YAlO3 [Imma, orthorhombic], -0.75% axial strain in the [001] direction; GGA-PBEsol; lowest Γ-point phonon frequency excluding acoustic modes (imaginary reported as negative) 117.3 1/cm; orientationally averaged electronic relative permittivity ε_r,∞ 4.253; mean long-wavelength refractive index 2.062 [lab value: unstrained YAlO3 (orthorhombic distorted perovskite (Pbnm), Pnma): electronic permittivity 3.677 (single crystal, along a, 300 K, spectroscopic ellipsometry); unstrained YAlO3 (perovskite): refractive index 1.94 (emission peak 347 nm)]
GaAlNSb [Pmm2, orthorhombic]; GGA-PBE; lowest Γ-point phonon frequency excluding acoustic modes (imaginary reported as negative) 97.09 1/cm
RuTaNbO6 [C2/m]; SevenNet-0 (machine-learned potential); lowest Γ-point phonon frequency excluding acoustic modes (imaginary reported as negative) 11.81 1/cm
SnAl2 [P-3m1, trigonal], in the GaAl2 lattice; GGA-PBEsol; lowest Γ-point phonon frequency excluding acoustic modes (imaginary reported as negative) 62.79 1/cm
ordered Hg0.5Cd0.5S0.5Te0.5 [P3m1, trigonal]; MACE-MPA-0 (machine-learned potential); lowest Γ-point phonon frequency excluding acoustic modes (imaginary reported as negative) 33.97 1/cm
ordered PbZr0.5Ti0.5O3 [P4mm, tetragonal]; GGA-PBEsol; lowest Γ-point phonon frequency excluding acoustic modes (imaginary reported as negative) -32.50 1/cm; orientationally averaged electronic relative permittivity ε_r,∞ 6.732; mean long-wavelength refractive index 2.595; Δn (n_e − n_o) -0.081 [lab value: PbZr0.5Ti0.5O3 (alloy, P4mm): refractive index 2.54 (film, ellipsometry at 633 nm); PbZr0.5Ti0.5O3 (perovskite, P4mm): electronic permittivity 5.64 (film, spectroscopic ellipsometry)]
hexagonal close-packed Mg; GGA-PBEsol; lowest Γ-point phonon frequency excluding acoustic modes (imaginary reported as negative) 126.4 1/cm
Al3NPAs [P3m1, trigonal], biaxial ε_∥ = +2%, (0001) plane; GGA-PBEsol; lowest Γ-point phonon frequency excluding acoustic modes (imaginary reported as negative) 77.00 1/cm
Si3P4 [P31c, trigonal]; GGA-PBEsol; lowest Γ-point phonon frequency excluding acoustic modes (imaginary reported as negative) 77.57 1/cm
NaSb [P4/mmm, tetragonal], in the NaBi lattice; PET-MAD-S 1.6 (machine-learned potential); lowest Γ-point phonon frequency excluding acoustic modes (imaginary reported as negative) 105.9 1/cm
LiRuSc2 [Fm-3m, cubic]; GGA-PBEsol; lowest Γ-point phonon frequency excluding acoustic modes (imaginary reported as negative) 160.1 1/cm
ordered CuGa0.5Al0.5O2 [P-3m1, trigonal]; r²SCAN; lowest Γ-point phonon frequency excluding acoustic modes (imaginary reported as negative) 63.20 1/cm